First-principles data

With PBEsol, we obtain for Pd substituting for Mg in Mg2C (space group Fm-3m) (1 in 32) (remark: doubtful: the moment doesn't fit the electron count, so bands are partly filled on this k-mesh) a calculated widest gap near the Fermi level of 0.718 eV and a calculated gap between filled and empty levels of 0.000 eV.
With r2SCAN, we obtain for arsenic at the selenium position (As(Se)) in rhombohedral Sb₂S₂Se (space group R3̄m, #166) (on 1 of 7 sublattice sites) a calculated widest gap near the Fermi level of 0.693 eV and a calculated gap between filled and empty levels of 0.000 eV. Experiment gives Sb2S2Se (alloy, Pnma) a band gap of 1.42 eV (film, optical transmission).
Calculations on platinum at the titanium position (Pt(Ti)) in cubic cesium thallium titanium chloride (Cs₂TlTiCl₆) (space group Fm3̄m, #225) (on 1 of 4 sublattice sites) with CAM-B3LYP (remark: doubtful: the cell's symmetry or starting geometry may have kept it from a lower structure) yield a calculated widest gap near the Fermi level of 3.544 eV, a calculated gap between filled and empty levels of 3.544 eV, a net spin moment of the cell of 2 μB and a largest spin moment on one atom of 0.891 μB.
With TASK, we obtain for lithium at the indium position (Li(In)) (site 1 of 2) in rhombohedral InSe (12.5% Li doping) a calculated widest gap near the Fermi level of 0.635 eV and a calculated gap between filled and empty levels of 0.635 eV. As measured, undoped InSe (rhombohedral, R3m) has a band gap of 1.32 eV (indirect).